{"compound": "HgInAlTe4", "space_group": "I-4", "method": "r²SCAN", "energy of formation [eV/atom]": -0.45}
{"compound": "BiRhS", "space_group": "P213", "method": "r2SCAN+D4", "net moment [μB/atom]": 0.00}
{"compound": "CoAu3Cl6", "space_group": "C2/m", "method": "r²SCAN", "electronic permittivity by r2SCAN": 7.13}
{"compound": "MnRhAs", "space_group": "P4/nmm", "method": "r²SCAN", "volume [Å³/atom]": 14.0, "experiment": "MnRhAs (P-62m): volume 15.02 Å³/atom (diffraction)"}
{"compound": "βII-Li2MnSiO4", "method": "r²SCAN", "net moment [μB/atom]": 0.00}
{"compound": "Ba3ThZr2O9", "space_group": "P321", "method": "r²SCAN", "calculated least direct gap [eV]": 4.35}
{"compound": "LaHfSbO6", "space_group": "P-6c2", "method": "r²SCAN", "net moment [μB/atom]": 0.00}
{"compound": "Ca2V3O8", "space_group": "C2/m", "method": "r2SCAN+U fit to orders, Monte Carlo", "Curie temperature by the fit to orders [K]": 37}
{"compound": "C3S2BrCl3", "space_group": "P21/m", "method": "r2SCAN+D4", "density [g/cm³]": 2.16}
{"compound": "YBC2N2", "space_group": "R-3m", "method": "r2SCAN+rVV10", "volume [Å³/atom]": 14.7}
{"compound": "Sr4Fe3MoO12", "space_group": "P4/mmm", "method": "r2SCAN+U", "volume [Å³/atom]": 12.1}
{"compound": "MoSi2", "space_group": "C222", "method": "GGA-PBE", "net moment [μB/atom]": 0.00}
{"compound": "KOH·2H2O", "space_group": "Pmm2", "method": "r2SCAN+rVV10", "net moment [μB/atom]": 0.00}
{"compound": "TlRuF6", "space_group": "R-3", "method": "r2SCAN+rVV10", "volume [Å³/atom]": 14.7}
{"compound": "CoU6O14", "space_group": "R3", "method": "r2SCAN+U", "largest atomic moment [μB]": 2.65, "magnetisation [T]": 0.30, "size of the spin polarisation at Fermi level [%]": 100, "lead of parallel spins over the best other order [meV per magnetic atom]": -4}
{"compound": "CsGdS2", "space_group": "P63/mmc", "method": "GGA-PBE", "density [g/cm³]": 4.89, "energy above competing phases [meV/atom]": -151, "cohesive energy [eV/atom]": 4.48}
{"compound": "Ba2SrZr2O7", "space_group": "Cc", "method": "r²SCAN", "density [g/cm³]": 5.80, "energy above competing phases [meV/atom]": 21, "cohesive energy [eV/atom]": 6.57}
{"compound": "Cs2CdPdF6", "space_group": "Fm-3m", "method": "r²SCAN", "net moment [μB/atom]": 0.00}
{"compound": "K3Fe2Cl7F2", "space_group": "Cm", "method": "r2SCAN+U+rVV10", "volume [Å³/atom]": 22.3}
{"compound": "BaMg2O3", "space_group": "I4/mmm", "method": "r²SCAN", "net moment [μB/atom]": 0.00}
{"compound": "ordered Zr0.5Ti0.5Cl", "space_group": "P3m1", "method": "rev-vdW-DF2", "energy of formation [eV/atom]": -1.30}
{"compound": "IrO3", "space_group": "Pnma", "method": "r2SCAN+rVV10", "spin polarisation of a current along its best direction [%]": 0.0, "largest altermagnetic splitting [eV]": 0.00, "mean altermagnetic splitting [eV]": 0.000}
{"compound": "CrMnSb", "space_group": "P42/mmc", "method": "r²SCAN", "energy of formation [eV/atom]": -0.01}
{"compound": "SrGeO3", "space_group": "Pm-3m", "method": "GW (G₀W₀@r2SCAN)", "calculated band gap [eV]": 2.58, "experiment": "band gap 2.7 eV (cubic perovskite)"}
{"compound": "NaTcO(PO4)", "space_group": "Pna21", "method": "r²SCAN", "largest atomic moment [μB]": 1.53, "magnetisation [T]": 0.00}
{"compound": "Co2CrBr6", "space_group": "Pnnm", "method": "r2SCAN+U+rVV10", "density [g/cm³]": 4.89, "energy above competing phases [meV/atom]": 61}
{"compound": "Fe8Co3Rh5", "space_group": "Pm-3m", "method": "r²SCAN", "density [g/cm³]": 9.25, "energy above competing phases [meV/atom]": 28, "cohesive energy [eV/atom]": 5.12, "states at Fermi level [per eV per atom]": 0.73}
{"compound": "cubic Na3SbS4", "method": "r²SCAN", "net moment [μB/atom]": 0.00}
{"compound": "CdS2O7", "space_group": "P21/c", "method": "r²SCAN", "volume [Å³/atom]": 14.0}
{"compound": "NaMnF3", "space_group": "P1", "method": "r²SCAN", "volume [Å³/atom]": 13.1, "experiment": "NaMnF3 (Pnma): volume 12.76 Å³/atom (diffraction)"}
{"compound": "Sc4CSb2", "space_group": "I4/mmm", "system": "spin-restricted", "method": "r²SCAN", "energy of formation [eV/atom]": -0.99}
{"compound": "CrTaV2O6", "space_group": "R3", "method": "r2SCAN+U", "largest atomic moment [μB]": 2.44, "magnetisation [T]": 0.00, "lead of parallel spins over the best other order [meV per magnetic atom]": -98}